{"compound": "NaLuTe2", "space_group": "P3m1", "system": "P3m1 order with 25% unlike pairs", "method": "DFT (r2SCAN)", "DOS near EF (about ±0.4 eV) [states/eV per atom]": 0.394, "configurational energy (P63/mmc ordering taken as zero) [meV/atom]": 327.6}
{"compound": "ZrY2CaO6", "space_group": "R3", "method": "SevenNet-0+D3(BJ) (machine-learned potential)", "formation enthalpy [eV atom⁻¹]": -3.48}
{"compound": "Nb3TiS6Se2", "space_group": "R-3m", "method": "DFT (r2SCAN)", "R(589 nm) [%]": 29.33, "refractive index n (λ = 589 nm)": 2.240, "imaginary part of the refractive index at 589 nm": 1.477, "refractive index n (λ = 193 nm)": 1.763, "imaginary part of the refractive index at 193 nm": 1.932}
{"compound": "CoBa2O2Cl2", "space_group": "I4/mmm", "system": "at the lattice parameters of Sr2CoO2Cl2", "method": "PBEsol+DMFT", "calculated energy band gap [eV]": 2.69}
{"compound": "In2Al2NSb3", "space_group": "Pmm2", "method": "DFT (PBEsol)", "mean atomic volume [Å³/atom]": 25.7}
{"compound": "HgZn2S2Te", "space_group": "I-4m2", "method": "DFT (PBEsol)", "mean atomic volume [Å³/atom]": 24.0}
{"compound": "Sn2ZrHf2Se10", "space_group": "P-3m1", "system": "(0001) biaxial strain, ε = +1%", "method": "DFT (r2SCAN)", "calculated energy band gap [eV]": 0.78}
{"compound": "Ti4Ge3O", "space_group": "Cmmm", "method": "DFT (r2SCAN)", "formation enthalpy [eV atom⁻¹]": -0.85}
{"compound": "Y2ScTiO6", "space_group": "R-3", "method": "DFT (r2SCAN)", "formation enthalpy [eV atom⁻¹]": -3.66}
{"compound": "GaMn4C2As", "space_group": "P-6m2", "system": "pressure: 3 GPa", "method": "PBEsol+DMFT", "largest lasting magnetic moment of any d shell in the paramagnetic regime [Bohr magnetons]": 1.564, "largest unscreened (instantaneous) d-shell local moment [Bohr magnetons]": 2.408, "QP mass enhancement": 3.679}
{"compound": "stannite SnCu2BeSe4", "method": "DFT (PBEsol)", "mean atomic volume [Å³/atom]": 21.1}
{"compound": "Cr2NbVO8", "space_group": "Pmmm", "system": "on the lattice of Ti2NbVO8", "method": "DFT-LDA", "net magnetization [μB/atom]": 0.49}
{"compound": "Zn2CoFe5", "space_group": "Pbam", "method": "BEEF-vdW", "R(589 nm) [%]": 65.05, "refractive index n (λ = 589 nm)": 2.702, "imaginary part of the refractive index at 589 nm": 4.149, "refractive index n (λ = 193 nm)": 1.419, "imaginary part of the refractive index at 193 nm": 1.837}
{"compound": "Pt3SnSe8", "space_group": "P-3m1", "method": "r²SCAN+D3(BJ)", "a-axis lattice constant [Å]": 3.751, "unit cell dimension c [Å]": 21.93, "volumetric mass density [g/cm³]": 8.298, "mean NN distance [Å]": 2.561}
{"compound": "HfTa2Fe3", "space_group": "P4/mmm", "system": "on the lattice of NbTa2Fe3", "method": "DFT (r2SCAN)", "C13 [GPa]": 133.7, "C33 [GPa]": 344.7, "C44 [GPa]": 80.11, "largest atomic spin magnetic moment [Bohr magnetons]": 1.451, "Voigt-Reuss-Hill Poisson ratio ν_VRH": 0.309, "longitudinal sound speed in the polycrystalline material [km/s]": 4.909}
{"compound": "3R-MoSe2", "method": "rev-vdW-DF2", "electron effective mass m* [mₑ]": 0.59, "measured": "MoSe2 (P63/mmc): electron mass = 0.8 m_e (monolayer)"}
{"compound": "Fe3As2O8", "space_group": "P-1", "system": "(001) biaxial strain, ε = +2%", "method": "PBEsol+DMFT", "largest lasting magnetic moment of any d shell in the paramagnetic regime [Bohr magnetons]": 3.875, "largest unscreened (instantaneous) d-shell local moment [Bohr magnetons]": 3.893}
{"compound": "CdRh3La2", "space_group": "R-3m", "method": "DFT (r2SCAN)", "bulk modulus K [GPa]": 108}
{"compound": "ScRhNiSn", "space_group": "F-43m", "method": "DFT (PBEsol)", "DOS near EF (about ±0.2 eV) [states/eV per atom]": 0.682, "mean Fermi speed [10⁵ m/s]": 4.325}
{"compound": "Al2LuYO6", "space_group": "P-3m1", "method": "DFT-LDA", "calculated energy band gap [eV]": 3.49}
{"compound": "trirutile-type TiLi2F6", "system": "pressure: 6 GPa", "method": "DFT (PBEsol)", "a-axis lattice constant [Å]": 4.505, "unit cell dimension c [Å]": 8.642, "volumetric mass density [g/cm³]": 3.328, "mean NN distance [Å]": 1.877, "min. F–1NN distance [Å]": 1.862, "longest F bond length in the first coordination shell [Å]": 1.990, "measured": "TiLi2F6 (trirutile, P42/mnm) at ambient pressure: a = 4.63 Å"}
{"compound": "ZnIrMg2O6", "space_group": "R3", "method": "OFR2", "calculated energy band gap [eV]": 0.00}
{"compound": "IrZrLiSi", "space_group": "F-43m", "method": "DFT-LDA", "bulk modulus K [GPa]": 189}
{"compound": "Al2Cu3PdZr2", "space_group": "P3m1", "method": "EAM (force field)", "modulus of rigidity (Hill average) [GPa]": 13.05, "modulus of elasticity (Hill average) [GPa]": 37.58, "C11 [GPa]": 114.6, "C12 [GPa]": 109.6, "C13 [GPa]": 79.48, "C33 [GPa]": 173.8}
{"compound": "HfSrS3", "space_group": "R-3", "method": "hybrid DFT (HSE06)", "calculated Eg (direct) [eV]": 3.498, "median optical transition energy [eV]": 6.900}
{"compound": "CrMoO6", "space_group": "P4/mmm", "method": "DFT (r2SCAN)", "a-axis lattice constant [Å]": 3.715, "unit cell dimension c [Å]": 7.370, "volumetric mass density [g/cm³]": 3.981, "mean NN distance [Å]": 1.833, "min. Mo–1NN distance [Å]": 1.858, "longest Mo bond length in the first coordination shell [Å]": 1.893}
{"compound": "Al2GaIn3Sb6", "space_group": "Cm", "system": "Cm site ordering, fraction of unlike pairs = 50%", "method": "evGW0@r²SCAN", "calculated energy band gap [eV]": 0.78}
{"compound": "Sn2Cu3Co3", "space_group": "Pmmm", "system": "-2% uniaxial deformation along [010]", "method": "MACE-MPA-0 (machine-learned potential)", "mean atomic volume [Å³/atom]": 13.5}
{"compound": "Ta2C", "space_group": "I4/mcm", "method": "DFT (PBEsol)", "mean atomic volume [Å³/atom]": 12.7, "measured": "Ta2C (P-3m1): volume = 13.77 Å³/atom (293 K, diffraction)"}
{"compound": "Bi2Hg3S2Cl8", "space_group": "C2/m", "system": "(100) biaxial strain, ε = +1.6%", "method": "HSE06@PBE", "calculated Eg (direct) [eV]": 4.061, "measured": "unstrained Bi2Hg3S2Cl8 (C2/m): band gap = 3.26 eV (optical measurement)"}
{"compound": "C2H4N2O2", "space_group": "P21/c", "method": "HSE06+D3", "mean atomic volume [Å³/atom]": 8.8, "measured": "volume = 9.30 Å³/atom (diffraction)"}
{"compound": "ZnAu5Na", "space_group": "I-4m2", "method": "vdW-DF-cx", "remark": "doubtful: it includes the strain energy of another functional's geometry", "formation enthalpy [eV atom⁻¹]": -0.16}